zircon-type hafnium silicate, +0.5% [001] uniaxial strain; SCAN+rVV10; mean atomic volume 10.6 Å³/atom [experimental value: unstrained HfSiO4 (I41/amd): volume = 10.73 Å³/atom (diffraction)]
Na2HOBr (No. 11); GGA-PBEsol; Voigt–Reuss–Hill shear modulus 11.80 GPa; E_VRH 30.79 GPa; Poisson's ratio (Voigt–Reuss–Hill average) 0.305; longitudinal sound speed in the polycrystalline material 3.822 km s⁻¹; polycrystalline transverse sound velocity 2.026 km s⁻¹; θD from the mean sound velocity 264.7 K